Calculations on AgGaP2Se6 (P-31c, trigonal) with LDA yield a calculated band gap of 0.4 eV. Measurements on AgGaP2Se6 (α, orthorhombic, Pbca) find a band gap of 2.6 eV.

With HSE, we obtain for MgSbS2I (C2/m) a calculated band gap of 2.0 eV.

With LDA, we obtain for LaTlTe2 (R-3m, rhombohedral) a calculated band gap of 0.6 eV.

With evGW0@r2SCAN, we obtain for CsPbCO3F (P-6m2, hexagonal) a calculated band gap of 5.5 eV. When it is measured, the band gap is 4.15 eV.

Calculations on TiAu4 (I4/m, tetragonal) (under biaxial strain of +1% in the (001) plane) with LDA yield a calculated band gap of 0.0 eV.

With HSE12, we obtain for YbAsO4 (I41/amd) (+3% uniaxial strain along [001]) (remark: 4f levels left out) a calculated band gap of 6.4 eV.

With HSE, we obtain for EuMnAlIn2 (P4/mmm) a calculated band gap of 0.0 eV.

With HSE, we obtain for NbVPt14 (P-1) a calculated band gap of 0.0 eV.